First-principles data

We ran r2SCAN meta-GGA on Y3BiO4Se2 in Amm2, No. 38 ((010) biaxial strain, ε = -1%) and found that its theoretical bandgap is 2.2 eV.
We ran r2SCAN meta-GGA on Sr3HfTi2O9 in P4/mmm, No. 123 and found that its theoretical bandgap is 2.2 eV.
We ran GGA-PBEsol on Ru5Pt3 in P-6m2, No. 187 ((0001) biaxial strain, ε = +2.4%) and found that its cell volume per atom is 14 A^3/atom.
When Ca3SnI8 in P3m1, No. 156 ((0001) biaxial strain, ε = -0.5%) is calculated with HSE06@PBE, the theoretical bandgap is 2.7 eV.
When Ca4AsBiO in I4mm is calculated with GGA-PBE, the unit-cell parameter a is 4.638 Å, the cell length c is 16.46 Å, the density is 4.318 g/cc and the mean nearest-neighbor separation is 2.637 Å.
When Ti2NbN3 in P-3m1, No. 164 ((0001) biaxial strain, ε = +1.2%) is calculated with GGA-PBE (remark: doubtful), the ΔE vs. the undeformed cell is 3.402 meV/atom.
We ran WC on TaN in P63mc, No. 186 and found that its DOS within ~0.2 eV of E_F is 0.211 states/eV per atom and its mean Fermi speed is 3.258 10⁵ m/s.
When TaVO5 in I4mm is calculated with r2SCAN meta-GGA, the cell volume per atom is 17 A^3/atom. In experiments on TaVO5 (Pnma), the volume is 16.19 Å³/atom (diffraction).
We ran GGA-PBE on ZnAuScO4 in R3m, No. 160 and found that its theoretical bandgap is 0.0 eV.
We ran GGA-PBEsol on ordered Na0.5Li0.5CrF4 in Immm, No. 71 ((100) biaxial strain, ε = +0.8%) and found that its max. atomic spin moment m_s is 2.320 μB, its ΔE vs. the undeformed cell is 0.469 meV/atom and its mean in-plane stress σ_∥ (positive = tensile) is 0.744 GPa.
When CdPbO2 in P4mm (on the lattice of CdSnO2) is calculated with rev-vdW-DF2, the mean nearest-neighbor separation is 2.218 Å and the mean Pb-site bond distance (CN = 4) is 2.308 Å.
When FePdNi2 in P4/mmm is calculated with EAM (force field) (remark: without LO-TO splitting), the highest-frequency Γ mode without LO–TO splitting is 269 1/cm.
When FeCo2CSn in P4/mmm (+1.12% shear strain between [001] and [110]) is calculated with GGA-PBE, the mean nearest-neighbor separation is 2.086 Å, the d_min(Co–first shell) is 1.922 Å and the distance from cobalt to the furthest atom in its first coordination sphere is 1.922 Å.
When RbTe2Se6 in R-3m, No. 166 is calculated with DFT-LDA, the theoretical bandgap is 0.0 eV.
When TaVS5 in I4mm (at 3 GPa) is calculated with GGA-PBE, the cell volume per atom is 30 A^3/atom.
When ordered Mg0.5Cd0.25Zn0.25S in Pm, No. 6 ((010) biaxial strain, ε = +2.25%) is calculated with HSE06@PBE, the theoretical min. direct gap is 2.921 eV.
We ran r2SCAN meta-GGA on Ag2PbO2 in C2/c, No. 15 and found that its d_min(Ag–first shell) is 2.094 Å and its distance from silver to the furthest atom in its first coordination sphere is 2.095 Å.
We ran MACE-MPA-0 (machine-learned potential) on ZrNb5CN5 in P4mm, No. 99 ([001] axis strained uniaxially by +0.8%) and found that its cell volume per atom is 11 A^3/atom.
We ran GGA-PBE on hexagonal Y2O3 in P-3m1, No. 164 (under 2.5 GPa pressure) and found that its static dielectric constant is 20. Measurements on Y2O3 (cubic, Ia-3) at ambient pressure find a static permittivity of 15.
When MoP in P-6m2 is calculated with GGA-PBEsol, the cell volume per atom is 14 A^3/atom. As measured, it has a volume of 14.35 Å³/atom (diffraction).
When a 2D slab of ordered Cd0.5Zn0.5Cl2 is calculated with GGA-PBE (remark: doubtful), the directionally averaged hole effective mass (harmonic mean) is 1.187 m_e.
When TaW2MoS8 in P3m1 is calculated with DFT-LDA (remark: doubtful: it includes the strain energy of another functional's geometry), the enthalpy of formation is -1.1 eV/atom.
We ran GGA-PBE on a 2D slab of WS2 (under an in-plane biaxial strain of +4%) and found that its ionization potential (IP) is 5.5 eV.
We ran PET-MAD-S 1.6 (machine-learned potential) on ordered Ba0.5Sr0.5TiO3 in Pmm2, No. 25 ([001] axis strained uniaxially by +2.4%) and found that its cell volume per atom is 13 A^3/atom.